Calculated properties

Crystal & Space group & System & Functional & Remark & Result & experimental value \\
\hline
Al1 Cu1 Pt2 & P4/mmm & uniaxial [001] strain of +3.6%, laterally clamped & PBE & doubtful & ⟨v$_F$⟩ 5.431 10⁵ m/s & - \\
NaKTa2O6 & R3 & at 2 GPa & PET-OMAD-S+D3(BJ) (machine-learned potential) & - & V/N 12.1 Å³/atom & - \\
hafnium(IV) silicate & F-43m & with the lattice vectors of GeSiO$_4$ & PBE0@PBE & - & calculated direct band gap 7.355 eV & - \\
C3 Ge1 Sn1 V3 & P3m1 & - & PET-OMat-S (machine-learned potential) & doubtful: it includes the strain energy of another functional's geometry & E$_f$ 0.25 eV/atom & - \\
YPd2B2C & I4/mmm & - & PBEsol & - & ρ 7.489 g cm⁻³; mean distance to the closest neighbouring atom 1.916 Å; a 3.728 Å; cell length c 10.70 Å; average nearest-neighbor distance at the 4-coordinate Pd site 2.217 Å & a = 3.71 Å \\
SnHfO4 & P-421m & -1.5% uniaxial strain along [110] & r2SCAN & - & ⟨ε$_⊥$⟩ 0.239 % & - \\
Eu1 S4 Sb2 & Pnma & - & PBE+U & - & E$_f$ -1.05 eV/atom & - \\
germanium disulphide-II & - & -1% (110) biaxial strain & LDA & - & V/N 21.5 Å³/atom & unstrained GeS2 (I-42d): volume 22.88 Å³/atom (diffraction) \\